According to PET-OMat-S (machine-learned potential), Ti₂Co₃Al₃ intermetallic (P4̄m2) (remark: without LO-TO splitting) has a highest optical phonon frequency at Γ of 421 cm⁻¹. At the GGA-PBE level, a two-dimensional (2D) nanosheet of WMoS₄ (tungsten molybdenum sulfide) (remark: without LO-TO splitting) shows a highest optical phonon frequency at Γ of 446 cm⁻¹. According to BLYP, Sm-type lithium (uniaxial [0001] strain of -1%) (remark: without LO-TO splitting) has a highest optical phonon frequency at Γ of 284 cm⁻¹. At the GGA-PBE level, KCu₃O₂ (potassium copper oxide) (R3̄m) (remark: without LO-TO splitting) shows a highest optical phonon frequency at Γ of 620 cm⁻¹. At the GFN1-xTB (tight binding) level, PbGe7 (Pmm2) (remark: without LO-TO splitting) shows a highest optical phonon frequency at Γ of 223 cm⁻¹. At the SevenNet-0 (machine-learned potential) level, Mo₂RuIrO₈ (molybdenum ruthenium iridium oxide) (Cmmm) (remark: doubtful: it relaxed to a cell whose proportions differ from the given one's by over 8%; without LO-TO splitting) shows a highest optical phonon frequency at Γ of 646 cm⁻¹. At the DFT-LDA level, ZrCoBi (F-43m) (remark: without LO-TO splitting) shows a highest optical phonon frequency at Γ of 231 cm⁻¹. At the vdW-DF-cx level, TlNiSb₂ (thallium nickel antimonide) (P4̄m2) (remark: without LO-TO splitting) shows a highest optical phonon frequency at Γ of 270 cm⁻¹. At the rVV10 level, Ge2V2Te5 (P-3m1) (remark: without LO-TO splitting) shows a highest optical phonon frequency at Γ of 177 cm⁻¹. At the GGA-PBEsol level, GeSi3 (R3m) (remark: without LO-TO splitting) shows a highest optical phonon frequency at Γ of 491 cm⁻¹. As measured, Si0.75Ge0.25 (diamond-type random alloy, Fd-3m) has a highest zone-centre phonon of 502 cm⁻¹ (film, 300 K, Raman scattering). At the r2SCAN meta-GGA level, In2AsSb (P-4m2) (remark: without LO-TO splitting) shows a highest optical phonon frequency at Γ of 197 cm⁻¹. At the DFT-LDA level, GaInP2 (P3m1) (remark: without LO-TO splitting) shows a highest optical phonon frequency at Γ of 372 cm⁻¹. When GaInP2 (alloy, F-43m) is measured, the highest zone-centre phonon is 372 cm⁻¹ (infrared transmission). According to rev-vdW-DF2, HfSSe (P3m1) (uniaxial [0001] strain of -1.5%) (remark: without LO-TO splitting) has a highest optical phonon frequency at Γ of 301 cm⁻¹. At the DFT-LDA level, ZrSiGe2 (P3m1) (remark: without LO-TO splitting) shows a highest optical phonon frequency at Γ of 348 cm⁻¹. According to SevenNet-l3i5 (machine-learned potential), TiW2HfSi4 (Pmm2) (remark: without LO-TO splitting) has a highest optical phonon frequency at Γ of 386 cm⁻¹. At the GGA-PBEsol level, Ge₃S₂Se (P3̄m1) (remark: without LO-TO splitting) shows a highest optical phonon frequency at Γ of 252 cm⁻¹. At the GGA-PBEsol level, IrCu intermetallic (P4/mmm) (remark: without LO-TO splitting) shows a highest optical phonon frequency at Γ of 254 cm⁻¹. According to PET-OMAD-S+D3(BJ) (machine-learned potential), sylvanite AuAgTe₄ (uniaxial [010] strain of +0.75%) (remark: doubtful: it relaxed to a cell whose proportions differ from the given one's by over 8%; without LO-TO splitting) has a highest optical phonon frequency at Γ of 152 cm⁻¹. As measured, unstrained AuAgTe4 (P2/c) has a highest zone-centre phonon of 158 cm⁻¹ (300 K, polarized Raman). At the GGA-PBE level, ScInN₂ (scandium indium nitride) (Pmmn) (remark: without LO-TO splitting) shows a highest optical phonon frequency at Γ of 550 cm⁻¹. At the r2SCAN meta-GGA level, cubic molybdenum monocarbide (remark: without LO-TO splitting) shows a highest optical phonon frequency at Γ of 352 cm⁻¹. At the GGA-PBEsol level, VSi (vanadium silicide) (Cmmm) (remark: without LO-TO splitting) shows a highest optical phonon frequency at Γ of 430 cm⁻¹. According to PET-OMAD-S (machine-learned potential), a sheet of HfSe2 (on the lattice of HfS2) (remark: without LO-TO splitting) has a highest optical phonon frequency at Γ of 231 cm⁻¹. At the GGA-PBE level, AuCuSnBi (P3m1) (+2% biaxial strain in the (11-20) plane, other dimensions held) (remark: without LO-TO splitting) shows a highest optical phonon frequency at Γ of 156 cm⁻¹. At the MACE-MPA-0 (machine-learned potential) level, TaIrO4 (P21/c) (remark: without LO-TO splitting) shows a highest optical phonon frequency at Γ of 678 cm⁻¹.